- SrPb₃Te₄ (space group Cmmm), Ba-for-Sr substitution, site fraction 1/4: HSE06 computed widest gap near the Fermi level 1.472 eV, computed gap between filled and empty levels 1.472 eV
- NbRhNi (100) surface (space group Amm2), thickness t = 17.3 Å: PET-OMat-S (machine-learned potential) surface energy 2.27 J/m²
- CrSbS₃ (space group Pnma): LDA largest spin moment on one atom 3.228 μB [measured: ordered moment 2.37 μB (for Cr, neutron powder diffraction)]
- FrVTe₂ (001) surface (space group C2/c), thickness t = 8.5 Å: r2SCAN net magnetic moment 0.50 μB per atom
- Y4AlCl5 (space group C2/m), (010) surface, 3.7 Å film: r2SCAN mean distance to the nearest neighbour 2.721 Å, distance between the film's outermost nuclei 4.249 Å, shortest distance between two atoms 2.644 Å
- Y3NbRu4 (space group P4/mmm), (110) surface, 6.9 Å film: PBEsol surface energy 1.87 J/m²
- MgAg₈Sn₂ (space group P1̄), neutral Ag-site vacancy (site 1 of 4), 33 atoms per supercell, pure elements as reference: PET-OMat-S (machine-learned potential) formation energy 0.57 eV
- La5NO2S4 (space group P-1), Ge substituting for N, 1 in 4: HSE06 lattice constant a 4.153 Å, lattice constant b 8.223 Å, lattice constant c 16.67 Å, mean distance from the doped site to its 4 nearest neighbours 2.769 Å, change in volume per atom 2.544 %
- ZrFeSb (101̄0) surface (space group P6₃mc), thickness t = 11.2 Å: PET-OMat-S (machine-learned potential) surface energy 1.50 J/m²
- Ti₃MoC₃N (112̄0) surface (space group R3m), thickness t = 4.5 Å: r²SCAN+SOC work function 3.96 eV
- Pb₇S₂Se₃Te₂ (space group P1̄), Br-for-Se substitution (site 1 of 2), site fraction 1/6: PET-OMAD-S (machine-learned potential) substitution energy -0.33 eV
- WPd₄Au (110) surface (space group Pmmm), thickness t = 4.5 Å: PBEsol computed band gap 0.00 eV